Calculated properties

We ran PET-OMAD-S (machine-learned potential) on LaZn2 (Imma, No. 74) (-0.8% biaxial strain in the (001) plane) (remark: doubtful: it relaxed to a cell whose proportions differ from the given one's by over 8%) and found that its strain energy per atom is 0.940 meV atom⁻¹ and its average in-plane stress (σ_xx + σ_yy)/2 (tensile > 0) is -0.944 GPa. We ran GGA-PBEsol on rock-salt ScN and found that its cell volume per atom is 11.1 Å³ per atom. When ScN (Fm-3m) is measured, the volume is 11.39 Å³/atom (diffraction). When Cu is calculated with GFN1-xTB (tight binding), the modulus of rigidity (Hill average) is 17.89 GPa, the E_VRH is 49.58 GPa, the C11 is 86.84 GPa, the C12 is 64.77 GPa, the C44 is 24.74 GPa and the Poisson's ratio from the Hill-averaged bulk and shear moduli is 0.385. As measured, Cu (Fm-3m) has a shear modulus of 48.3 GPa (293 K, 99.9% purity), a Young's modulus of 120 GPa (293 K, soft), a C11 of 168 GPa (fcc, single crystal), a C12 of 121.4 GPa (fcc), a C44 of 75.3 GPa (fcc) and a Poisson's ratio of 0.35 (fcc, 293 K). We ran GGA-PBEsol on cubic perovskite BaRuO3 (Pm-3m, No. 221) and found that its total magnetic moment per atom is 0.22 μB/atom. Experiment gives it a saturation moment per atom of 0.16 μB (3C cubic perovskite). We ran MACE-MPA-0 (machine-learned potential) on TiNi4As2 (P42/mnm, No. 136) (+1.5% uniaxial strain along [110]) and found that its cell volume per atom is 13.2 Å³ per atom. We ran GGA-PBEsol on NaScTe2 (I4/mcm) and found that its crystal density is 4.505 g/cm³, its avg. NN distance r_NN is 2.969 angstrom, its lattice parameter a is 8.050 angstrom, its c lattice constant is 7.353 angstrom and its Sc-site bond length averaged over the 4 nearest neighbours is 2.803 angstrom. When Sr3HfZr2O9 (P4/mmm, No. 123) (+1% uniaxial strain along [001]) is calculated with r²SCAN, the cell volume per atom is 14.2 Å³ per atom. We ran LDA on α-cristobalite SiO2 (P41212) and found that its formation enthalpy is -3.04 eV per atom. Experiment gives it a formation enthalpy of -908.3 kJ/mol (298 K).